DFT results

tetragonal STO (No. 127)
functional: PW91
theoretical bandgap: 1.88 eV
measured: SrTiO3 (Pm-3m): band gap = 3.2 eV (powder, photoelectrochemical photocurrent spectrum)

SnTiSe4, atomically thin sheet, using the SnGeSe4 cell parameters
functional: DFT (PBEsol)
theoretical bandgap: 0.00 eV

tetragonal WMoSe6 (No. 123)
functional: PET-MAD-S 1.6 (machine-learned potential)
bulk modulus: 76 GPa

Rb5Cl3Br2 (Immm), +0.5% biaxial strain in the (001) plane
functional: optB88-vdW
E(ε) − E(0): 0.192 meV atom⁻¹
half-trace of the in-plane stress tensor (compression negative): 0.157 GPa

monoclinic GeSn2N4 (No. 6)
functional: DFT (PBE)
remark: doubtful
reciprocal of the direction-averaged inverse hole effective mass: 1.407 m_0

NiIn4 (I4/mmm)
functional: r2SCAN meta-GGA
density of electronic states g(E) within roughly 0.2 eV on either side of the Fermi level: 0.428 states/eV per atom

rhombohedral NdAuAl4Ge2 (No. 166), +2% (10-10) biaxial strain, out-of-plane dimension fixed
functional: DFT (PBE)
spin polarisation in the vicinity of the Fermi level: 69.02 %
largest atomic spin magnetic moment: 3.402 μB
E(ε) − E(0): 8.051 meV atom⁻¹
half-trace of the in-plane stress tensor (compression negative): 3.072 GPa

orthorhombic SnHfSi2Se8 (No. 47)
functional: SevenNet-0 (machine-learned potential)
remark: doubtful: it relaxed to a cell whose proportions differ from the given one's by over 8%; without LO-TO splitting
maximum zone-center phonon frequency (no LO-TO splitting): 425 cm-1

cubic iridium triantimonide (No. 204), +1.6% [111] uniaxial strain, lateral dimensions fixed
functional: r2SCAN meta-GGA
theoretical bandgap: 0.26 eV

molybdenum disulphide, atomically thin sheet, ε_biax = +1.5% in plane
functional: PET-MAD-S 1.6 (machine-learned potential)
E(ε) − E(0): 6.946 meV atom⁻¹
mean in-plane 2D stress (positive = tensile): 2.415 N/m

monoclinic SnSi3CGe3 (No. 8)
functional: GFN1-xTB (tight binding)
mean atomic volume: 20.3 Å^3/atom

Ta3N5 (Cmcm), -1.2% biaxial strain in the (001) plane
functional: DFT (PBE)
reciprocal of the direction-averaged inverse hole effective mass: 0.535 m_0
E(ε) − E(0): 5.919 meV atom⁻¹
half-trace of the in-plane stress tensor (compression negative): -6.034 GPa

monoclinic Pb2Hg2SeTe3 (No. 8)
functional: DFT-LDA
remark: doubtful: it includes the strain energy of another functional's geometry
enthalpy of formation: -0.16 eV per atom

orthorhombic Cd2CuO3 (No. 71), +1% (100) biaxial strain
functional: DFT (PBEsol)
mean atomic volume: 12.2 Å^3/atom

orthorhombic Pb3ZrTi2O9 (No. 35), [010]–[100] shear strain: +2.25%
functional: MACE-MPA-0 (machine-learned potential)
E(ε) − E(0): 0.975 meV atom⁻¹
shear stress σs: 0.937 GPa

SrFe2HfO6 (R3), +2% biaxial strain in the (0001) plane
functional: mBJ
magnetic moment: 0.00 μB/atom

orthorhombic CuGaCl4 (No. 65), at 6 GPa
functional: DFT (PBEsol)
longest Cu–neighbour distance in the first coordination sphere: 2.342 Å
dilatation ΔV/V: -11.05 %

YCrO3 (R-3c), -1% biaxial strain in the (0001) plane
functional: DFT-LDA
largest atomic spin magnetic moment: 2.450 μB
measured: YCrO3 (Pnma): ordered moment = 2.45 μB (for Cr, at 12 K, by neutron diffraction, on a powder)

B2 ZrRu
functional: optB88-vdW
enthalpy of formation: -0.68 eV per atom
measured: formation enthalpy = -137 kJ/mol (calorimetry)

trigonal HgZnS2 (No. 156)
functional: WC
remark: doubtful: it includes the strain energy of another functional's geometry
enthalpy of formation: -0.46 eV per atom

monoclinic Sn2GeSi (No. 12)
functional: r2SCAN meta-GGA
unit-cell edge length a: 8.482 Å
b: 8.592 Å
lattice constant c: 6.118 Å
mass per unit volume: 5.038 g/cm^3
average nearest-neighbor distance ⟨dNN⟩: 2.537 Å
conventional unit cell angle β: 90.03 degrees

GaAlAsSb (P3m1)
functional: PET-OMAD-S (machine-learned potential)
enthalpy of formation: -0.19 eV per atom

monoclinic Zn2HgSn (No. 8)
functional: MACE-MPA-0 (machine-learned potential)
G_Hill: 4.57 GPa
Hill-averaged Young's modulus: 13.25 GPa
Hill-averaged Poisson ratio: 0.449
isotropic aggregate VP: 2.402 km s⁻¹
vt (polycrystal): 0.728 km s⁻¹
elastic Debye temperature θD: 88.59 K

tetragonal Sc3InAl2N6 (No. 99), +1.6% (001) biaxial strain
functional: PBE0
theoretical bandgap: 2.25 eV

monoclinic ScAlN2 (No. 12), -0.8% (010) biaxial strain
functional: DFT (PBEsol)
mean atomic volume: 9.7 Å^3/atom

Ga2SeS, sheet, +0.5% biaxial strain in its plane
functional: DFT (PBE)
remark: doubtful
CBM depth below vacuum: 4.19 eV

BAlP2 (P-4m2)
functional: r2SCAN meta-GGA
G_Hill: 82.11 GPa
Hill-averaged Young's modulus: 199.6 GPa
elastic stiffness coefficient c11: 232.2 GPa
elastic stiffness coefficient c12: 29.95 GPa
elastic stiffness coefficient c13: 72.02 GPa

ZrSnTe4, atomically thin sheet, ε_biax = -1% in plane
functional: DFT (PBE)
average nearest-neighbor distance ⟨dNN⟩: 2.916 Å
thickness d from the bottommost to the topmost atom: 3.608 Å
minimum first-shell distance around Zr: 2.903 Å
longest Zr–neighbour distance in the first coordination sphere: 2.913 Å

antifluorite Na2Se (Fm-3m), +2% biaxial strain in the (110) plane
functional: DFT (PBEsol)
remark: doubtful
reciprocal of the direction-averaged inverse hole effective mass: 0.741 m_0

rhombohedral ScInGa2O6 (No. 146)
functional: DFT-LDA
mean atomic volume: 10.6 Å^3/atom

orthorhombic RbTlNiO2 (No. 66)
functional: r2SCAN meta-GGA
largest atomic spin magnetic moment: 1.650 μB

tetragonal magnesium hafnate (No. 99)
functional: r2SCAN meta-GGA
remark: doubtful
reciprocal of the direction-averaged inverse hole effective mass: 1.776 m_0